crystal & space group & system & theory & remark & result & experimental value \\
\hline
Ga4BAs4Sb & R3m & - & BEEF-vdW & - & calculated band gap 0.00 eV & - \\
CoSI & C2/m & 2D sheet, 1 ML & GW (G0W0@PBEsol) & - & calculated smallest direct gap 1.429 eV & - \\
HfTiNi2 & P21/m & (100) surface, 4.7 Å film & hybrid DFT (HSE06) & - & calculated band gap 0.00 eV & - \\
IrCo2Cu2Al5 & C2/m & Ga substituting for Al (next to 3 Al, 3 Co, 3 Cu and 2 Ir), 1 in 15 & hybrid DFT (HSE06) & - & density of states within about 0.4 eV of the Fermi level 0.317 states/eV per atom & - \\
zirconium copper telluride Zr6CuTe2 & P-62m & (10-10) facet, 13.1 Å thick film & r²SCAN+SOC & doubtful: it includes the strain energy of another functional's geometry & surface energy 1.37 J/m² & - \\
TaPd intermetallic & P4/mmm & (110) facet, 5.9 Å thick film & DFT (PBEsol) & - & density of states within about 0.2 eV of the Fermi level 0.755 states/eV per atom & - \\
barium strontium tungsten oxide Ba2SrWO6 & C2/m & (010) facet, 6.0 Å thick film & WC & - & electron affinity 1.09 eV & - \\
LaPd4Al2 intermetallic & I4/mmm & - & DFT (r2SCAN) & - & energy of formation -0.88 eV per atom & - \\
zirconium silicide ZrSi & C2/c & - & DFT (r2SCAN) & - & volume 17.6 Å³ per atom & ZrSi (Cmcm): volume = 17.49 Å³/atom (diffraction) \\
barium aluminum selenide BaAl2Se4 & Cccm & - & DFT (PBEsol) & - & volume 28.1 Å³ per atom & - \\
Fe4Pt5Ni intermetallic & P4/mmm & - & PET-OMat-S (machine-learned potential) & - & bulk modulus 254 GPa & - \\
cesium indium bromide CsInBr3 & R-3 & (10-10) facet, 4.7 Å thick film & DFT (LDA) & - & electron affinity 3.54 eV & - \\
Sn2Ge3SiC2 & Pm & - & PET-OMat-S (machine-learned potential) & - & bulk modulus 56 GPa & - \\
1T-VS2 & - & Sb dopant on a vanadium site, sublattice concentration 1/9 & rVV10 & - & density of states within about 0.4 eV of the Fermi level 0.610 states/eV per atom; spin polarisation near the Fermi level 9.55 %; net spin moment of the cell 0.975 μB; largest spin moment on one atom 0.383 μB & - \\
cesium beryllium fluoride CsBeF3 & P212121 & (100) facet, 7.2 Å thick film & PET-OMAD-S (machine-learned potential) & - & surface energy 0.24 J/m² & - \\
ordered AlAs0.5Sb0.5(010) surface & R-3m & 7.6 Å thick film & DFT (r2SCAN) & - & surface energy 0.58 J/m² & - \\
iridium germanide IrGe & Pnma & (100) facet, 5.6 Å thick film & DFT (r2SCAN) & doubtful & density of states within about 0.2 eV of the Fermi level 0.631 states/eV per atom & - \\
Co2Ag intermetallic & P-3m1 & (10-10) facet, 6.8 Å thick film & hybrid DFT (HSE06) & - & calculated band gap 0.00 eV & - \\
Mg5Rh4Ga2 intermetallic & P-1 & (001) facet, 22.4 Å thick film & HISS & - & calculated band gap 0.00 eV & - \\
ScPo(11-20) surface & P63/mmc & 4.0 Å thick film & DFT (r2SCAN) & - & work function 3.70 eV & - \\
alpha-MoO3 & Pnma & As dopant on a Mo site, 25% As doping & DFT (r2SCAN) & - & net spin moment of the cell 1 μB; largest spin moment on one atom 0.645 μB & - \\
iridium gallium germanide IrGaGe2 & Cmcm & - & HSEsol & - & calculated band gap 0.00 eV & - \\
platinum tin sulfide PtSnS & Pca21 & (100) facet, 9.2 Å thick film & hybrid DFT (HSE06) & - & electron affinity 4.36 eV & - \\
In6NP3As2 & Pm & Ge dopant on an In site (site 2 of 6), sublattice concentration 1/12 & optB88-vdW & - & calculated gap between filled and empty levels 0.000 eV & - \\